Relaxed structures from a DFT study of Ga on Mo's site in MoTe2 (P63/mmc)

They can include metastable forms and reference structures, such as a clean host or a free molecule. Learned potentials proposed many of the starting structures, and made any amorphous part.

A periodic cell (GaMo17Te36, net moment 3 μB), relaxed in r2SCAN+rVV10:
54
Lattice="10.6266 0 0 5.3133 9.2029 0 0 0 14.1809" pbc="T T T"
Te 5.323 0.991 1.636
Te 12.377 7.195 1.647
Te 10.577 4.228 1.74
Te 8.895 7.191 1.669
Te 1.848 0.917 1.755
Te 3.496 4.064 1.802
Te 7.088 4.09 1.763
Te 5.315 7.145 1.751
Te 8.826 1.002 1.884
Mo 3.689 1.947 3.544
Mo 6.911 2.023 3.541
Ga 10.908 2.24 3.542
Mo 5.316 5.114 3.542
Mo 8.803 5.274 3.542
Mo 12.386 5.292 3.541
Mo 7.173 8.049 3.542
Mo 14.087 8.036 3.543
Mo 10.654 8.208 3.542
Te 8.827 1.002 5.199
Te 1.851 0.914 5.333
Te 3.495 4.065 5.283
Te 7.089 4.09 5.321
Te 10.578 4.224 5.341
Te 5.315 7.144 5.334
Te 5.326 0.989 5.448
Te 8.895 7.19 5.414
Te 12.377 7.193 5.436
Te 3.535 2.042 8.837
Te 7.083 2.041 8.836
Te 10.621 2.042 8.834
Te 5.304 5.106 8.835
Te 8.846 5.108 8.838
Te 12.392 5.107 8.836
Te 7.074 8.174 8.839
Te 14.166 8.182 8.835
Te 10.621 8.179 8.851
Mo 1.769 1.021 10.631
Mo 5.312 1.031 10.633
Mo 8.856 1.024 10.632
Mo 3.538 4.088 10.632
Mo 7.08 4.088 10.632
Mo 10.623 4.092 10.632
Mo 5.309 7.155 10.632
Mo 8.847 7.154 10.632
Mo 12.403 7.155 10.631
Te 3.534 2.042 12.428
Te 7.085 2.041 12.429
Te 10.622 2.042 12.428
Te 5.304 5.105 12.429
Te 8.845 5.107 12.425
Te 12.393 5.107 12.426
Te 7.075 8.175 12.425
Te 10.623 8.175 12.414
Te 14.166 8.181 12.427

A periodic cell (GaMo17Te36, net moment 3 μB), relaxed in r2SCAN+rVV10:
54
Lattice="10.6266 0 0 5.3133 9.2029 0 0 0 14.1809" pbc="T T T"
Te 1.846 0.881 1.71
Te 5.331 0.999 1.659
Te 10.549 4.241 1.705
Te 8.901 7.191 1.681
Te 12.39 7.194 1.664
Te 3.503 4.067 1.787
Te 7.082 4.085 1.768
Te 5.308 7.144 1.761
Te 8.885 1.039 1.926
Mo 3.66 1.956 3.544
Mo 6.934 2.017 3.549
Ga 11.4 2.501 3.536
Mo 5.3 5.101 3.545
Mo 8.802 5.258 3.544
Mo 12.386 5.262 3.542
Mo 7.165 8.059 3.544
Mo 10.666 8.208 3.545
Mo 14.086 8.056 3.55
Te 8.868 1.027 5.192
Te 3.501 4.066 5.301
Te 7.082 4.087 5.323
Te 5.31 7.142 5.332
Te 1.84 0.883 5.372
Te 5.325 0.997 5.434
Te 10.547 4.23 5.374
Te 8.9 7.189 5.408
Te 12.385 7.186 5.428
Te 3.539 2.045 8.84
Te 7.088 2.043 8.838
Te 10.624 2.045 8.838
Te 5.307 5.108 8.838
Te 8.849 5.11 8.843
Te 12.396 5.11 8.839
Te 7.078 8.176 8.844
Te 14.17 8.186 8.836
Te 10.625 8.182 8.852
Mo 1.773 1.024 10.634
Mo 5.317 1.033 10.636
Mo 8.859 1.026 10.634
Mo 3.542 4.091 10.634
Mo 7.082 4.089 10.634
Mo 10.628 4.095 10.635
Mo 5.31 7.157 10.634
Mo 8.852 7.158 10.634
Mo 12.408 7.159 10.633
Te 3.538 2.045 12.43
Te 7.089 2.042 12.433
Te 10.625 2.044 12.43
Te 5.307 5.108 12.431
Te 8.848 5.109 12.425
Te 12.397 5.111 12.427
Te 7.079 8.176 12.425
Te 10.627 8.178 12.417
Te 14.169 8.184 12.431

A periodic cell (GaMo17Te36, charge -2, net moment 1 μB), relaxed in r2SCAN+rVV10:
54
Lattice="10.6266 0 0 5.3133 9.2029 0 0 0 14.1809" pbc="T T T"
Te 1.935 0.858 1.597
Te 10.567 4.333 1.594
Te 5.389 1.013 1.719
Te 8.891 7.197 1.654
Te 12.427 7.238 1.747
Te 7.102 4.041 1.807
Te 3.54 4.088 1.761
Te 5.281 7.173 1.785
Te 9.078 1.146 2.153
Ga 11.315 2.455 3.345
Mo 3.625 1.977 3.507
Mo 12.374 5.198 3.505
Mo 8.815 5.281 3.525
Mo 7.168 8.047 3.524
Mo 6.978 1.994 3.643
Mo 5.323 5.121 3.551
Mo 14.12 8.104 3.647
Mo 10.602 8.193 3.556
Te 1.748 0.929 5.276
Te 3.503 4.066 5.279
Te 7.099 4.097 5.331
Te 10.534 4.131 5.292
Te 5.246 0.999 5.422
Te 5.334 7.138 5.357
Te 12.344 7.118 5.397
Te 8.866 7.18 5.411
Te 8.704 0.927 5.536
Te 3.535 2.045 8.828
Te 7.082 2.046 8.822
Te 10.631 2.049 8.833
Te 5.311 5.11 8.831
Te 8.857 5.111 8.833
Te 12.395 5.108 8.829
Te 7.081 8.18 8.834
Te 10.622 8.182 8.839
Te 14.17 8.18 8.816
Mo 1.78 1.023 10.632
Mo 5.314 1.036 10.627
Mo 8.854 1.022 10.615
Mo 3.543 4.09 10.626
Mo 7.087 4.088 10.629
Mo 10.63 4.1 10.634
Mo 5.311 7.16 10.63
Mo 8.853 7.157 10.631
Mo 12.41 7.161 10.623
Te 3.543 2.047 12.427
Te 7.094 2.039 12.427
Te 10.622 2.042 12.424
Te 5.313 5.109 12.427
Te 8.848 5.109 12.422
Te 12.405 5.117 12.424
Te 7.079 8.175 12.423
Te 10.632 8.181 12.415
Te 14.169 8.19 12.425

A periodic cell (GaMo37Te76, charge -2, net moment 1 μB), relaxed in r2SCAN+rVV10 with forces of up to 0.14 eV/Å left:
114
Lattice="-12.3977 -9.2029 0 -14.1688 6.1353 0 -7.0844 0 -14.1809" pbc="T T T"
Te -28.248 -2.089 -12.484
Te -10.689 -2.08 -12.475
Te -17.708 -1.952 -12.499
Te -21.255 -1.944 -12.47
Te -12.446 1 -12.49
Te -17.645 4.058 -12.474
Te -17.618 -8.243 -12.378
Te -26.531 -5.129 -12.424
Te -22.991 -5.108 -12.416
Te -15.994 -5.144 -12.375
Te -19.494 -4.981 -12.383
Te -14.188 -2.058 -12.42
Te -24.76 -2.035 -12.431
Te -26.59 1.002 -12.442
Te -15.929 1.026 -12.448
Te -8.954 0.968 -12.422
Te -23.048 1.067 -12.434
Te -19.48 1.065 -12.421
Te -21.249 4.12 -12.419
Mo -8.963 -1.134 -10.651
Mo -10.78 2.013 -10.651
Mo -15.747 -7.262 -10.631
Ga -19.448 -7.116 -10.62
Mo -28.307 -4.099 -10.637
Mo -24.771 -4.081 -10.641
Mo -14.168 -4.108 -10.636
Mo -21.3 -3.905 -10.635
Mo -17.702 -3.864 -10.632
Mo -26.544 -1.045 -10.637
Mo -23.004 -0.963 -10.639
Mo -19.462 -0.99 -10.637
Mo -15.965 -1.003 -10.639
Mo -12.408 -1.009 -10.643
Mo -24.857 2.048 -10.638
Mo -14.16 2.005 -10.64
Mo -21.268 2.073 -10.64
Mo -17.664 2.055 -10.639
Mo -19.367 4.987 -10.633
Te -17.59 -8.253 -8.862
Te -22.994 -5.115 -8.869
Te -15.99 -5.142 -8.891
Te -19.486 -4.958 -8.862
Te -14.184 -2.055 -8.857
Te -8.922 0.988 -8.916
Te -19.48 1.068 -8.857
Te -21.258 4.122 -8.863
Te -14.131 4.073 -8.854
Te -12.418 -5.133 -8.832
Te -28.241 -2.09 -8.787
Te -10.684 -2.073 -8.811
Te -24.756 -2.037 -8.846
Te -21.256 -1.942 -8.803
Te -17.705 -1.945 -8.774
Te -15.926 1.025 -8.831
Te -12.436 1.001 -8.798
Te -23.047 1.068 -8.844
Te -17.642 4.053 -8.799
Te -19.478 -7.157 -5.359
Te -21.256 -4.085 -5.352
Te -17.706 -4.088 -5.353
Te -8.855 -1.023 -5.355
Te -5.31 -1.024 -5.352
Te -10.624 2.047 -5.357
Te -15.935 -7.157 -5.35
Te -12.396 -7.157 -5.331
Te -24.796 -4.088 -5.344
Te -14.168 -4.091 -5.342
Te -10.629 -4.092 -5.339
Te -23.029 -1.022 -5.338
Te -19.483 -1.019 -5.342
Te -15.935 -1.021 -5.34
Te -12.398 -1.026 -5.342
Te -21.256 2.043 -5.345
Te -17.711 2.045 -5.342
Te -14.169 2.05 -5.343
Te -15.936 5.113 -5.338
Mo -19.48 -5.109 -3.559
Mo -7.085 -2.046 -3.551
Mo -12.396 1.025 -3.552
Mo -8.854 1.023 -3.559
Mo -5.31 1.023 -3.555
Mo -14.172 -8.18 -3.537
Mo -23.026 -5.112 -3.548
Mo -15.939 -5.112 -3.546
Mo -12.399 -5.109 -3.537
Mo -8.858 -5.114 -3.542
Mo -24.794 -2.048 -3.536
Mo -21.255 -2.043 -3.545
Mo -17.71 -2.045 -3.549
Mo -14.169 -2.047 -3.542
Mo -10.624 -2.045 -3.546
Mo -19.485 1.024 -3.545
Mo -15.939 1.024 -3.544
Mo -17.71 4.091 -3.545
Mo -14.165 4.092 -3.541
Te -21.249 -4.094 -1.754
Te -17.711 -4.091 -1.75
Te -19.479 -1.021 -1.751
Te -12.395 -1.018 -1.752
Te -8.85 -1.018 -1.756
Te -5.315 -1.021 -1.754
Te -10.622 2.044 -1.756
Te -7.083 2.049 -1.761
Te -15.943 -7.155 -1.744
Te -12.397 -7.158 -1.736
Te -24.792 -4.092 -1.737
Te -14.17 -4.091 -1.738
Te -10.626 -4.088 -1.74
Te -7.087 -4.089 -1.747
Te -23.025 -1.024 -1.737
Te -15.941 -1.021 -1.747
Te -17.711 2.046 -1.749
Te -14.165 2.045 -1.746
Te -15.939 5.112 -1.738

A periodic cell (GaMo37Te76, charge -2, net moment 1 μB), relaxed in r2SCAN+rVV10:
114
Lattice="-12.3977 -9.2029 0 -14.1688 6.1353 0 -7.0844 0 -14.1809" pbc="T T T"
Te -19.533 -4.837 -12.589
Te -31.678 -2.209 -12.586
Te -15.939 -5.102 -12.464
Te -28.269 -2.06 -12.462
Te -17.698 -1.974 -12.47
Te -21.28 -1.92 -12.48
Te -17.63 4.031 -12.481
Te -23 -5.158 -12.364
Te -26.527 -5.124 -12.413
Te -24.767 -2.041 -12.427
Te -14.162 -2.037 -12.418
Te -10.634 -1.996 -12.407
Te -26.568 1.024 -12.434
Te -15.916 1.022 -12.436
Te -12.37 1.016 -12.418
Te -23.046 1.076 -12.413
Te -19.481 1.067 -12.42
Te -21.294 4.137 -12.384
Te -21.06 -8.06 -12.063
Ga -18.794 -6.742 -10.862
Mo -15.843 -7.174 -10.69
Mo -17.685 -3.989 -10.69
Mo -21.3 -3.893 -10.656
Mo -19.368 4.979 -10.66
Mo -28.323 -4.097 -10.643
Mo -24.78 -4.07 -10.618
Mo -14.18 -4.096 -10.648
Mo -26.543 -1.029 -10.637
Mo -23.016 -0.974 -10.627
Mo -19.478 -0.997 -10.645
Mo -15.947 -1.008 -10.634
Mo -12.415 -1.008 -10.599
Mo -14.164 2.018 -10.62
Mo -24.841 2.07 -10.621
Mo -21.257 2.07 -10.621
Mo -17.668 2.052 -10.633
Mo -8.932 -1.075 -10.527
Mo -10.726 1.993 -10.521
Te -17.712 -8.253 -8.925
Te -15.976 -5.126 -8.885
Te -19.547 -5.049 -8.914
Te -22.992 -5.087 -8.838
Te -12.426 -5.121 -8.837
Te -14.197 -2.067 -8.838
Te -10.698 -2.076 -8.765
Te -28.327 -2.044 -8.846
Te -24.779 -2.026 -8.829
Te -21.255 -1.951 -8.803
Te -17.717 -2.036 -8.838
Te -19.467 1.047 -8.847
Te -15.939 1.016 -8.824
Te -12.473 0.998 -8.75
Te -23.043 1.064 -8.834
Te -21.224 4.108 -8.828
Te -17.651 4.066 -8.807
Te -14.149 4.092 -8.844
Te -8.992 0.951 -8.685
Te -19.479 -7.159 -5.348
Te -15.942 -7.16 -5.348
Te -12.395 -7.157 -5.338
Te -24.797 -4.089 -5.341
Te -21.255 -4.087 -5.346
Te -17.712 -4.094 -5.35
Te -14.172 -4.092 -5.34
Te -10.629 -4.093 -5.341
Te -23.026 -1.022 -5.341
Te -19.48 -1.02 -5.342
Te -15.94 -1.022 -5.34
Te -12.401 -1.026 -5.341
Te -8.852 -1.029 -5.349
Te -5.309 -1.02 -5.342
Te -21.251 2.045 -5.345
Te -17.711 2.049 -5.337
Te -10.63 2.048 -5.35
Te -14.174 2.05 -5.338
Te -15.939 5.115 -5.34
Mo -8.857 1.02 -3.556
Mo -14.17 -8.178 -3.544
Mo -23.026 -5.111 -3.543
Mo -19.482 -5.111 -3.548
Mo -15.945 -5.118 -3.546
Mo -12.399 -5.111 -3.538
Mo -8.853 -5.111 -3.548
Mo -24.794 -2.046 -3.539
Mo -21.252 -2.042 -3.545
Mo -17.711 -2.05 -3.546
Mo -14.173 -2.046 -3.541
Mo -10.625 -2.046 -3.546
Mo -7.08 -2.046 -3.543
Mo -19.481 1.024 -3.542
Mo -15.942 1.024 -3.54
Mo -12.4 1.024 -3.547
Mo -5.309 1.023 -3.543
Mo -17.709 4.095 -3.539
Mo -14.172 4.093 -3.54
Te -8.852 -1.02 -1.752
Te -10.624 2.042 -1.753
Te -7.085 2.045 -1.751
Te -15.935 -7.159 -1.737
Te -12.397 -7.158 -1.738
Te -24.796 -4.094 -1.743
Te -21.25 -4.09 -1.748
Te -17.711 -4.095 -1.744
Te -14.177 -4.092 -1.745
Te -10.621 -4.088 -1.747
Te -7.083 -4.091 -1.745
Te -23.02 -1.018 -1.746
Te -19.478 -1.023 -1.748
Te -15.944 -1.022 -1.745
Te -12.397 -1.02 -1.749
Te -5.312 -1.02 -1.742
Te -17.71 2.049 -1.742
Te -14.168 2.046 -1.742
Te -15.938 5.123 -1.734

A periodic cell (GaMo37Te76, charge -1, net moment 2 μB), relaxed in r2SCAN+rVV10:
114
Lattice="-12.3977 -9.2029 0 -14.1688 6.1353 0 -7.0844 0 -14.1809" pbc="T T T"
Te -28.264 -2.093 -12.484
Te -10.703 -2.089 -12.466
Te -21.27 -1.986 -12.467
Te -17.73 -1.992 -12.496
Te -12.476 0.985 -12.472
Te -17.671 4.041 -12.477
Te -17.597 -8.256 -12.406
Te -26.565 -5.141 -12.421
Te -23.025 -5.13 -12.417
Te -15.99 -5.149 -12.398
Te -19.505 -5.014 -12.396
Te -24.777 -2.057 -12.428
Te -14.208 -2.071 -12.418
Te -26.593 0.992 -12.43
Te -23.05 1.04 -12.439
Te -19.505 1.036 -12.424
Te -15.968 1.004 -12.441
Te -8.979 0.965 -12.392
Te -21.278 4.113 -12.419
Ga -19.476 -7.157 -10.627
Mo -15.767 -7.246 -10.638
Mo -28.342 -4.1 -10.637
Mo -24.797 -4.101 -10.637
Mo -14.185 -4.117 -10.636
Mo -21.33 -3.949 -10.636
Mo -17.701 -3.916 -10.635
Mo -26.557 -1.064 -10.636
Mo -8.98 -1.144 -10.634
Mo -23.012 -0.991 -10.636
Mo -19.48 -1.026 -10.636
Mo -15.991 -1.028 -10.636
Mo -12.429 -1.032 -10.635
Mo -24.839 2.031 -10.634
Mo -17.71 2.04 -10.637
Mo -14.202 1.998 -10.637
Mo -10.807 2.01 -10.635
Mo -21.281 2.056 -10.635
Mo -19.388 4.975 -10.637
Te -17.599 -8.256 -8.872
Te -15.989 -5.151 -8.875
Te -23.026 -5.129 -8.856
Te -19.505 -5.01 -8.87
Te -14.207 -2.071 -8.853
Te -8.986 0.964 -8.87
Te -21.276 4.114 -8.852
Te -14.167 4.064 -8.853
Te -12.424 -5.144 -8.84
Te -28.266 -2.093 -8.791
Te -24.776 -2.057 -8.844
Te -10.702 -2.09 -8.803
Te -21.27 -1.986 -8.804
Te -17.729 -1.991 -8.775
Te -23.049 1.04 -8.831
Te -19.504 1.036 -8.848
Te -15.967 1.004 -8.833
Te -12.476 0.986 -8.799
Te -17.67 4.04 -8.797
Te -19.478 -7.157 -5.356
Te -17.706 -4.09 -5.35
Te -8.856 -1.024 -5.352
Te -10.627 2.048 -5.354
Te -15.935 -7.157 -5.345
Te -12.395 -7.157 -5.33
Te -24.796 -4.088 -5.342
Te -21.255 -4.087 -5.349
Te -14.168 -4.091 -5.34
Te -10.629 -4.093 -5.338
Te -23.027 -1.022 -5.337
Te -19.482 -1.02 -5.341
Te -15.936 -1.021 -5.338
Te -12.399 -1.025 -5.341
Te -5.31 -1.022 -5.349
Te -21.255 2.045 -5.343
Te -17.712 2.047 -5.341
Te -14.171 2.051 -5.341
Te -15.937 5.114 -5.335
Mo -19.479 -5.11 -3.555
Mo -12.398 1.025 -3.55
Mo -8.856 1.023 -3.557
Mo -5.311 1.024 -3.551
Mo -14.17 -8.18 -3.537
Mo -23.026 -5.112 -3.547
Mo -15.94 -5.112 -3.544
Mo -12.398 -5.11 -3.536
Mo -8.856 -5.113 -3.542
Mo -24.792 -2.047 -3.536
Mo -21.254 -2.043 -3.545
Mo -17.71 -2.046 -3.547
Mo -14.17 -2.047 -3.541
Mo -10.625 -2.045 -3.546
Mo -7.084 -2.045 -3.55
Mo -19.483 1.025 -3.545
Mo -15.94 1.025 -3.543
Mo -17.711 4.091 -3.544
Mo -14.166 4.092 -3.541
Te -21.25 -4.093 -1.754
Te -19.479 -1.021 -1.751
Te -12.395 -1.019 -1.751
Te -8.852 -1.018 -1.756
Te -5.315 -1.02 -1.752
Te -10.624 2.043 -1.755
Te -7.085 2.047 -1.759
Te -15.942 -7.156 -1.743
Te -12.395 -7.158 -1.736
Te -24.791 -4.092 -1.738
Te -17.711 -4.092 -1.748
Te -14.169 -4.091 -1.738
Te -10.624 -4.088 -1.74
Te -7.085 -4.088 -1.748
Te -23.022 -1.022 -1.739
Te -15.942 -1.021 -1.748
Te -17.711 2.046 -1.748
Te -14.166 2.046 -1.746
Te -15.939 5.113 -1.739

A periodic cell (GaMo37Te76, charge +1), relaxed in r2SCAN+rVV10 with forces of up to 0.11 eV/Å left:
114
Lattice="-12.3977 -9.2029 0 -14.1688 6.1353 0 -7.0844 0 -14.1809" pbc="T T T"
Te -17.583 -8.329 -12.458
Te -23.038 -5.094 -12.459
Te -19.55 -4.948 -12.456
Te -28.287 -2.053 -12.458
Te -10.679 -2.07 -12.511
Te -21.265 -1.969 -12.465
Te -17.692 -2.009 -12.468
Te -15.936 1.021 -12.452
Te -12.45 1.003 -12.5
Te -17.651 4.044 -12.479
Te -21.245 4.081 -12.462
Te -26.556 -5.118 -12.415
Te -15.923 -5.102 -12.446
Te -24.78 -2.042 -12.439
Te -14.162 -2.042 -12.409
Te -26.564 1.017 -12.433
Te -23.039 1.048 -12.427
Te -19.479 1.033 -12.411
Te -8.804 1.044 -12.038
Mo -15.801 -7.158 -10.635
Ga -18.486 -6.591 -10.636
Mo -28.346 -4.092 -10.634
Mo -24.773 -4.081 -10.636
Mo -14.164 -4.106 -10.635
Mo -17.647 -3.978 -10.635
Mo -21.364 -3.944 -10.637
Mo -8.946 -1.272 -10.633
Mo -26.538 -1.036 -10.635
Mo -23.02 -0.994 -10.635
Mo -19.468 -1.038 -10.636
Mo -15.95 -1 -10.636
Mo -12.355 -0.996 -10.634
Mo -14.165 2.009 -10.636
Mo -24.817 2.086 -10.635
Mo -21.266 2.081 -10.634
Mo -17.675 2.053 -10.636
Mo -10.866 2.094 -10.634
Mo -19.4 4.927 -10.634
Te -8.809 1.043 -9.224
Te -14.163 -2.042 -8.861
Te -19.477 1.031 -8.86
Te -14.156 4.085 -8.856
Te -17.585 -8.331 -8.814
Te -23.038 -5.092 -8.813
Te -15.923 -5.102 -8.824
Te -12.394 -5.119 -8.836
Te -19.548 -4.95 -8.814
Te -28.287 -2.052 -8.811
Te -10.681 -2.071 -8.757
Te -24.779 -2.043 -8.831
Te -21.264 -1.971 -8.806
Te -17.691 -2.01 -8.804
Te -23.039 1.047 -8.842
Te -15.935 1.02 -8.823
Te -12.45 1.005 -8.77
Te -17.65 4.042 -8.79
Te -21.244 4.081 -8.805
Te -19.482 -7.162 -5.35
Te -10.615 2.039 -5.352
Te -15.937 -7.153 -5.343
Te -12.395 -7.155 -5.332
Te -24.803 -4.088 -5.335
Te -21.259 -4.084 -5.345
Te -17.706 -4.09 -5.345
Te -14.168 -4.091 -5.334
Te -10.631 -4.097 -5.335
Te -23.033 -1.024 -5.334
Te -19.485 -1.021 -5.341
Te -15.94 -1.022 -5.341
Te -12.4 -1.026 -5.341
Te -8.856 -1.013 -5.35
Te -5.308 -1.028 -5.337
Te -21.256 2.039 -5.343
Te -17.713 2.045 -5.337
Te -14.173 2.053 -5.339
Te -15.939 5.111 -5.336
Mo -23.025 -5.117 -3.553
Mo -19.482 -5.111 -3.557
Mo -10.623 -2.043 -3.551
Mo -7.089 -2.046 -3.552
Mo -12.396 1.024 -3.555
Mo -14.169 -8.178 -3.547
Mo -15.941 -5.113 -3.539
Mo -12.399 -5.112 -3.533
Mo -8.857 -5.113 -3.542
Mo -24.798 -2.045 -3.532
Mo -21.257 -2.042 -3.544
Mo -17.712 -2.045 -3.547
Mo -14.171 -2.043 -3.544
Mo -19.483 1.023 -3.544
Mo -15.94 1.022 -3.544
Mo -8.852 1.023 -3.545
Mo -5.311 1.026 -3.548
Mo -17.708 4.09 -3.537
Mo -14.173 4.091 -3.535
Te -21.253 -4.094 -1.756
Te -17.718 -4.091 -1.751
Te -19.482 -1.023 -1.751
Te -12.395 -1.02 -1.755
Te -8.854 -1.023 -1.754
Te -5.319 -1.023 -1.755
Te -10.627 2.041 -1.756
Te -7.082 2.051 -1.755
Te -15.935 -7.162 -1.745
Te -12.405 -7.16 -1.737
Te -24.79 -4.099 -1.748
Te -14.174 -4.085 -1.744
Te -10.624 -4.085 -1.745
Te -7.085 -4.088 -1.749
Te -23.023 -1.02 -1.74
Te -15.944 -1.023 -1.748
Te -17.71 2.04 -1.748
Te -14.165 2.039 -1.749
Te -15.941 5.126 -1.74

A periodic cell (GaMo37Te76, net moment 3 μB), relaxed in r2SCAN+rVV10:
114
Lattice="-12.3977 -9.2029 0 -14.1688 6.1353 0 -7.0844 0 -14.1809" pbc="T T T"
Te -17.547 -8.369 -12.551
Te -15.937 -5.115 -12.477
Te -19.564 -4.883 -12.549
Te -21.296 -1.955 -12.475
Te -17.713 -2.013 -12.457
Te -17.657 4.014 -12.477
Te -23.03 -5.156 -12.371
Te -26.561 -5.14 -12.41
Te -28.301 -2.073 -12.449
Te -24.797 -2.059 -12.431
Te -14.174 -2.054 -12.403
Te -10.675 -2.042 -12.445
Te -26.577 1.006 -12.429
Te -23.063 1.044 -12.412
Te -19.497 1.029 -12.419
Te -15.94 1.001 -12.428
Te -12.424 0.985 -12.447
Te -21.296 4.1 -12.38
Te -8.725 1.099 -12.001
Ga -18.679 -6.695 -10.811
Mo -15.872 -7.154 -10.673
Mo -17.674 -4.041 -10.673
Mo -28.355 -4.122 -10.631
Mo -24.81 -4.085 -10.616
Mo -14.19 -4.125 -10.639
Mo -21.32 -3.921 -10.637
Mo -26.559 -1.045 -10.63
Mo -23.048 -1.007 -10.622
Mo -19.502 -1.029 -10.636
Mo -15.964 -1.027 -10.627
Mo -12.4 -1.019 -10.598
Mo -21.272 2.031 -10.617
Mo -17.702 2.029 -10.626
Mo -14.176 2.003 -10.614
Mo -24.845 2.061 -10.615
Mo -19.379 4.966 -10.639
Mo -8.993 -1.173 -10.548
Mo -10.827 1.987 -10.549
Te -17.693 -8.296 -8.88
Te -19.573 -5.045 -8.877
Te -23.029 -5.104 -8.831
Te -15.97 -5.134 -8.848
Te -12.433 -5.141 -8.829
Te -28.348 -2.058 -8.838
Te -17.73 -2.063 -8.831
Te -14.203 -2.079 -8.84
Te -24.808 -2.048 -8.816
Te -21.28 -1.972 -8.789
Te -9.014 0.93 -8.812
Te -23.06 1.034 -8.825
Te -19.489 1.01 -8.835
Te -15.96 0.995 -8.817
Te -17.669 4.033 -8.787
Te -21.246 4.076 -8.828
Te -14.176 4.075 -8.833
Te -10.725 -2.107 -8.73
Te -12.5 0.976 -8.727
Te -19.481 -7.159 -5.344
Te -15.943 -7.159 -5.341
Te -12.4 -7.158 -5.33
Te -24.803 -4.09 -5.335
Te -21.256 -4.088 -5.344
Te -17.713 -4.095 -5.341
Te -14.174 -4.094 -5.332
Te -10.634 -4.098 -5.331
Te -23.033 -1.025 -5.332
Te -19.483 -1.024 -5.338
Te -15.943 -1.026 -5.337
Te -12.406 -1.029 -5.335
Te -8.857 -1.023 -5.345
Te -5.311 -1.022 -5.339
Te -21.256 2.041 -5.342
Te -17.714 2.045 -5.335
Te -14.178 2.049 -5.335
Te -10.625 2.042 -5.345
Te -15.943 5.114 -5.336
Mo -14.173 -8.18 -3.54
Mo -23.026 -5.114 -3.546
Mo -19.486 -5.113 -3.547
Mo -15.947 -5.118 -3.539
Mo -12.403 -5.114 -3.53
Mo -8.856 -5.112 -3.541
Mo -24.8 -2.048 -3.531
Mo -21.256 -2.046 -3.542
Mo -17.714 -2.049 -3.541
Mo -14.176 -2.046 -3.538
Mo -10.628 -2.045 -3.545
Mo -7.086 -2.047 -3.548
Mo -19.485 1.022 -3.542
Mo -15.944 1.021 -3.54
Mo -12.403 1.023 -3.547
Mo -8.855 1.02 -3.548
Mo -5.313 1.023 -3.542
Mo -17.712 4.092 -3.538
Mo -14.177 4.09 -3.538
Te -8.855 -1.023 -1.751
Te -10.628 2.04 -1.754
Te -15.94 -7.162 -1.737
Te -12.404 -7.161 -1.733
Te -24.798 -4.102 -1.745
Te -21.255 -4.093 -1.748
Te -17.717 -4.095 -1.743
Te -14.181 -4.09 -1.741
Te -10.624 -4.088 -1.743
Te -7.084 -4.089 -1.746
Te -23.023 -1.021 -1.742
Te -19.484 -1.024 -1.747
Te -15.947 -1.023 -1.743
Te -12.399 -1.022 -1.746
Te -5.319 -1.024 -1.748
Te -17.714 2.044 -1.745
Te -14.171 2.043 -1.742
Te -7.087 2.045 -1.75
Te -15.944 5.119 -1.737
